Be₂GaTi₃(101̄0) slab (P3̄m1, trigonal), 7.3 Å film by PBE => computed band gap 0.00 eV
HZO (HfZrO₄) (P2₁, monoclinic) by LAK => computed band gap 4.74 eV
WMoSi4 (Cmme), (110) surface, 7.8 Å film by WC => computed band gap 0.00 eV
Sn₂SiGe(110) slab (Imm2, orthorhombic), 8.3 Å film, hydrogen-capped by WC => computed band gap 1.11 eV
Ge₃Hf₃N₈ (C2, monoclinic) by HSE06@PBE => computed band gap 2.92 eV
SnSSe (P2₁/m, monoclinic), 2D form, 2 layers by HSE06+D3(BJ) => computed band gap 1.48 eV; vs experiment: SnSSe (alloy, P-3m1): band gap 1.59 eV (nanostructure, diffuse reflectance)
YGaO3 (I4/mcm) by HSE06@PBE => computed band gap 5.49 eV
α-ZrSi (Pnma), (001) surface, 5.3 Å film by LDA (VWN) => computed band gap 0.00 eV; vs experiment: bulk ZrSi (B27, Pnma): band gap 0 eV (metallic, no gap)
ScAlN₂ (Pmmn, orthorhombic) by GW (G0W0 from PBE) => computed band gap 1.97 eV
Zn3Cd2S4Te (Imm2) by PBEsol => computed band gap 0.38 eV
MgCdZn2S4 (P3m1) by HSE06 => computed band gap 3.05 eV
BaCa₄ (I4/m, tetragonal) by PBE => computed band gap 0.00 eV
Ti₂CuAl(110) slab (Pmmm, orthorhombic), 6.9 Å film by WC => computed band gap 0.00 eV
In4AlP3Sb2 (R3m), (010) surface, 8.6 Å film by HSE06+D3(BJ) => computed band gap 1.62 eV
Mg₂SnSiN₄ (I4̄, tetragonal) by HSE06@PBE => computed band gap 3.38 eV
BVS₄(100) slab (I4̄, tetragonal), 5.1 Å film by HSE06 => computed band gap 1.60 eV
Sc2Ni2Sn (P4/mbm) by PBEsol => computed band gap 0.00 eV
Sn2SeS3 (P-3m1) by PBEsol => computed band gap 1.13 eV
CsCrAsPTe₇ (P1, triclinic) by PBE (remark: doubtful: the gap is so narrow that the bands may be crossed or inverted) => computed band gap 0.03 eV
WMoS₂Se₂ (Cm, monoclinic), 2D form, 1 layer by GLLB-SC => computed band gap 2.09 eV; vs experiment: WMoS2Se2 (alloy, P63/mmc): optical gap 1.74 eV (nanostructure, UV-Vis absorbance)
Cu3Au-type Cu₃Pt(111) slab, 8.5 Å film by WC => computed band gap 0.00 eV; vs experiment: bulk Cu3Pt (ordered L1_2, Pm-3m): band gap 0 eV (metallic, no gap)
MgCuClBr₃ (Cm, monoclinic), 2D form, 2 layers by PBE+D3(BJ) => computed band gap 0.00 eV
hafnium trisulfide (HfS₃) (P2₁/m, monoclinic) by PBE0@PBE => computed band gap 2.69 eV; vs experiment: band gap 2.45 eV (monoclinic P2_1/m, single crystal, UV-VIS absorption)
In, (111) film, about 9 Å thick, with Ta for the outermost In by revPBE => computed band gap 0.00 eV